Simulation summary

ScCo2Zr (Fm-3m)
functional: PET-OMat-S (machine-learned potential)
remark: without LO-TO splitting
highest optical phonon frequency at Γ: 249 cm^-1

GeSi4C5 (I-4m2)
functional: optB88-vdW
remark: doubtful
m$_{h}$* (harmonic average over directions): 0.496 m_e

iron monosilicide (Pm$\bar{3}$m), +2% biaxial strain in the (110) plane, other dimensions held
functional: CHGNet 0.3.0 (machine-learned potential)
total energy per atom referenced to zero strain: 11.21 meV/atom
half-trace of the in-plane stress tensor (compression negative): 7.835 GPa

FeYSi (P4/nmm)
functional: mBEEF
cell volume per atom: 17.5 Å^3/atom

La2AgCd3 (P-6m2)
functional: SCAN+rVV10
mean density of states in a window of roughly ±0.2 eV centred on E$_{F}$: 0.648 states/eV per atom

MgScAu2 (P63/mmc)
functional: r2SCAN
basal-plane ρ$_{e}$-ph at 300 K: 22.55 μΩ·cm
ρ$_{ph}$(300 K) along c: 29.05 μΩ·cm
e-ph coupling constant: 0.379
mean free path of electrons at 300 K: 5.884 nm

NbWSi$_{2}$ (P4mm)
functional: PET-OMAD-S (machine-learned potential)
second-order elastic constant C$_{44}$: 112.6 GPa
Poisson's ratio (Voigt–Reuss–Hill average): 0.285
polycrystalline P-wave velocity: 5.860 km s⁻¹
v$_{t}$ (polycrystal): 3.211 km s⁻¹
Debye temperature (elastic): 435.7 K

Cd$_{2}$CaCs$_{2}$S$_{4}$ (C2/m), on the lattice of Cs2CaCd2Se4
functional: PBEsol
remark: without LO-TO splitting
highest optical phonon frequency at Γ: 276 cm^-1

PoTeSe$_{4}$ (P2/m)
functional: r²SCAN+D3(BJ)
density: 6.329 g/cm3
average nearest-neighbour interatomic distance: 2.830 Å
length of lattice vector a: 6.913 Å
length of lattice vector b: 3.999 Å
length of lattice vector c: 12.59 Å
conventional unit cell angle β: 100.3 deg

Ba3Mg3AsP2H3 (R3)
functional: PBE0
calculated bandgap: 3.27 eV

RhMgN (P4$_{2}$/mmc)
functional: r2SCAN
cell volume per atom: 13.3 Å^3/atom

Al$_{2}$Ta (P4/nmm)
functional: HSE06
mean density of states in a window of roughly ±0.2 eV centred on E$_{F}$: 0.688 states/eV per atom

TiIn$_{2}$MgO$_{6}$ (R3)
functional: HSE06
formation enthalpy: -2.31 eV/atom

NbTa$_{2}$ZrB$_{4}$ (Pmm2)
functional: PBEsol
mean density of states in a window of roughly ±0.2 eV centred on E$_{F}$: 0.239 states/eV per atom
isotropic shear modulus μ (Hill approximation): 197.9 GPa
E$_{Hill}$: 474.0 GPa
Poisson's ratio (Voigt–Reuss–Hill average): 0.198
polycrystalline P-wave velocity: 7.062 km s⁻¹
v$_{t}$ (polycrystal): 4.335 km s⁻¹

Ta$_{2}$AlScO$_{8}$ (Imm2)
functional: HSE06
length of lattice vector a: 6.584 Å
length of lattice vector b: 6.618 Å
length of lattice vector c: 6.101 Å
density: 7.020 g/cm3
average nearest-neighbour interatomic distance: 1.949 Å

InNbO4 (C2/m)
functional: r2SCAN
remark: without LO-TO splitting
highest optical phonon frequency at Γ: 945 cm^-1
measured: InNbO4 (P2/c): highest zone-centre phonon = 817 cm⁻¹ (powder, Raman spectroscopy)